[PBE+U] CuZrWO6 (P42nm): highest spin moment of any atom = 0.777 μ_B
[GGA-PBE] rhombohedral ScBiMn2O6 (R3), +3.6% uniaxial strain along [0001]: highest spin moment of any atom = 3.537 μ_B
[r²SCAN] trigonal SrTlNiF6 (P-31c): highest spin moment of any atom = 1.800 μ_B
[PBE+U] rhombohedral BaMg2V2O8 (R-3): highest spin moment of any atom = 0.000 μ_B
[rSCAN] orthorhombic FePb2TaO6 (Pmma) (remark: not the ground state): highest spin moment of any atom = 4.141 μ_B [expt.: FePb2TaO6 (alloy, R3m): ordered moment 3.08 μB (for Fe, 10 K, neutron powder diffraction)]
[LDA+U] Fe2Se3O9 (P63/m), +3% uniaxial strain along [0001], other dimensions held (remark: not the ground state): highest spin moment of any atom = 4.106 μ_B
[BLYP] monoclinic MgMnO2 (C2/m): highest spin moment of any atom = 4.464 μ_B
[GGA-PBE] trigonal MoReS3Se (P3m1), +3.6% biaxial strain in the (0001) plane: highest spin moment of any atom = 0.482 μ_B
[GGA-PBEsol] tetragonal PrAu2Al2 (P4/nmm), -0.75% biaxial strain in the (110) plane: highest spin moment of any atom = 2.018 μ_B, mean in-plane stress σ_∥ (positive = tensile) = -1.352 GPa
[PBE+U] brownmillerite-type Sr2MnAlO5: highest spin moment of any atom = 3.850 μ_B
[GGA-PBE] cubic V6Ni7Si2 (Fd-3m): highest spin moment of any atom = 0.180 μ_B
[PBE+U] Ni2SiO5 (Cmc21): highest spin moment of any atom = 1.490 μ_B
[r²SCAN] tetragonal Tl6VO5 (I4mm): highest spin moment of any atom = 0.840 μ_B
[GGA-PBE] tetragonal RbZrFeAs2 (I-4m2), spins alternating (110) planes: highest spin moment of any atom = 2.718 μ_B
[RPBE+U] CoRh2O4 (Fd-3m), at 4 GPa: highest spin moment of any atom = 2.731 μ_B [expt.: CoRh2O4 (cubic spinel, Fd-3m) at ambient pressure: ordered moment 3.11 μB (for Co, 4 K, neutron powder diffraction)]
[PBE+U] orthorhombic Sr2CaMn4O8 (Cmmm): highest spin moment of any atom = 4.250 μ_B
[GGA-PBEsol] tetragonal CuZrMoO6 (P4_2nm): highest spin moment of any atom = 0.574 μ_B
[HSE06] hexagonal V2WMoS8 (P-6m2): highest spin moment of any atom = 1.141 μ_B
[GGA-PBEsol] tetragonal Ni2Cu2N (P4/mmm), -0.8% uniaxial strain along [110]: highest spin moment of any atom = 0.225 μ_B, elastic strain energy = 0.327 meV/atom, stress along the uniaxial loading direction (positive for tension) = -1.261 GPa
[GGA-PBE] orthorhombic La2Ni9Al (Cmmm): highest spin moment of any atom = 0.050 μ_B
[LDA (VWN)] CdCl2-type CoCl2 (R-3m), +0.8% uniaxial strain along [11-20]: highest spin moment of any atom = 2.484 μ_B [expt.: unstrained CoCl2 (rhombohedral, R-3m): ordered moment 3.1 μB (for Co, neutron diffraction)]
[LDA] nickel(II) bromide (NiBr2), two-dimensional crystal: highest spin moment of any atom = 1.284 μ_B
[HSE06] monoclinic Mo4GaSe4S4 (Cm), -2.25% uniaxial strain along [001]: highest spin moment of any atom = 0.194 μ_B
[BLYP] MnSnCl6 (R3), +3% biaxial strain in the (0001) plane, other dimensions held: highest spin moment of any atom = 4.340 μ_B